lithium antimonate (space group C2/m, No. 12) | r2SCAN meta-GGA (remark: without LO-TO splitting) | highest zone-center phonon frequency 674 cm-1
NaZnP (space group P6₃/mmc, No. 194) | r2SCAN meta-GGA (remark: without LO-TO splitting) | highest zone-center phonon frequency 345 cm-1
MgSc₂O₄ (space group Imma, No. 74) | r2SCAN meta-GGA (remark: without LO-TO splitting) | highest zone-center phonon frequency 704 cm-1
famatinite-type In₀.₂₅Ga₀.₇₅P | r2SCAN meta-GGA (remark: without LO-TO splitting) | highest zone-center phonon frequency 388 cm-1
KN3 (space group C2/m) | r²SCAN+rVV10 (remark: without LO-TO splitting) | highest zone-center phonon frequency 2143 cm-1; vs experimental value: KN3 (I4/mcm): highest zone-centre phonon = 2002 cm⁻¹ (infrared)
Lu₆Be₅F₂₈ (space group I4̄m2, No. 119) | r2SCAN meta-GGA (remark: without LO-TO splitting) | highest zone-center phonon frequency 878 cm-1
Ba₂ZnF₆ (space group I4/mmm, No. 139) | HSE06 hybrid DFT (remark: without LO-TO splitting) | highest zone-center phonon frequency 459 cm-1
Ti2O3(C2O4) (space group C2/m) | r²SCAN+D4 (remark: without LO-TO splitting) | highest zone-center phonon frequency 1692 cm-1
WO2(SO4) (space group Pc) | r²SCAN+D4 (remark: without LO-TO splitting) | highest zone-center phonon frequency 1446 cm-1
CsLiZrTe₃ (space group Cmcm, No. 63) | r2SCAN meta-GGA (remark: without LO-TO splitting) | highest zone-center phonon frequency 378 cm-1
MgScAl₃SiN₆ (space group P2₁, No. 4) | r2SCAN meta-GGA (remark: without LO-TO splitting) | highest zone-center phonon frequency 935 cm-1
PON (space group Pna21) | HSE06 hybrid DFT (remark: without LO-TO splitting) | highest zone-center phonon frequency 1436 cm-1
As2Te2S (space group R-3m) | r²SCAN+D4 (remark: without LO-TO splitting) | highest zone-center phonon frequency 235 cm-1
PdSiSe (space group P213) | r²SCAN+rVV10 (remark: without LO-TO splitting) | highest zone-center phonon frequency 355 cm-1
Na₄HgP₂ (space group R3̄m, No. 166) | r²SCAN+rVV10 (remark: without LO-TO splitting) | highest zone-center phonon frequency 346 cm-1; vs experimental value: highest zone-centre phonon = 350 cm⁻¹ (powder, far-infrared absorption)
RbCl5 (space group Cm) | r²SCAN+rVV10 (remark: without LO-TO splitting) | highest zone-center phonon frequency 457 cm-1
Lu₂(BO₃)F₃ (space group R32, No. 155) | r2SCAN meta-GGA (remark: without LO-TO splitting) | highest zone-center phonon frequency 1229 cm-1
ZrGeO4 (space group I41md) | r2SCAN meta-GGA (remark: without LO-TO splitting) | highest zone-center phonon frequency 830 cm-1; vs experimental value: ZrGeO4 (I41/a): highest zone-centre phonon = 802 cm⁻¹ (powder, Raman spectroscopy)
KLiBeF4 (space group P63) | r²SCAN+rVV10 (remark: without LO-TO splitting) | highest zone-center phonon frequency 879 cm-1
KPt2Se3 (space group R-3m) | r²SCAN+rVV10 (remark: without LO-TO splitting) | highest zone-center phonon frequency 228 cm-1
Hg2Sb3Cl (space group C2/c) | r²SCAN+rVV10 (remark: without LO-TO splitting) | highest zone-center phonon frequency 186 cm-1
Rb₂LiGaF₆ (space group Fm3̄m, No. 225) | r2SCAN meta-GGA (remark: without LO-TO splitting) | highest zone-center phonon frequency 508 cm-1
NaSc(CN2)2 (space group P2/m) | r²SCAN+rVV10 (remark: without LO-TO splitting) | highest zone-center phonon frequency 2082 cm-1
Na₂CaGeO₄ (space group P2₁3, No. 198) | r2SCAN meta-GGA (remark: without LO-TO splitting) | highest zone-center phonon frequency 843 cm-1
α-quartz silica | r2SCAN meta-GGA (remark: without LO-TO splitting) | highest zone-center phonon frequency 1164 cm-1; vs experimental value: highest zone-centre phonon = 1157 cm⁻¹ (1.5 K, infrared reflectivity fit)
ordered Hf₀.₅Ti₀.₅O₂ (space group Cmm2, No. 35) | r2SCAN meta-GGA (remark: without LO-TO splitting) | highest zone-center phonon frequency 821 cm-1
CaZn2As2 (space group P-3m1) | r2SCAN meta-GGA (remark: without LO-TO splitting) | highest zone-center phonon frequency 217 cm-1
CsPbBiS3 (space group P3m1) | r²SCAN+rVV10 (remark: without LO-TO splitting) | highest zone-center phonon frequency 257 cm-1
Al₂VO₄(PO₄) (space group P4̄, No. 81) | r2SCAN meta-GGA (remark: without LO-TO splitting) | highest zone-center phonon frequency 1168 cm-1
TlC4N3 (space group P-1) | r2SCAN meta-GGA (remark: without LO-TO splitting) | highest zone-center phonon frequency 2274 cm-1
lithium molybdate (space group C2/c, No. 15) | r²SCAN+rVV10 (remark: without LO-TO splitting) | highest zone-center phonon frequency 911 cm-1
LuAg2ScO4 (space group P2/m) | r2SCAN meta-GGA (remark: without LO-TO splitting) | highest zone-center phonon frequency 630 cm-1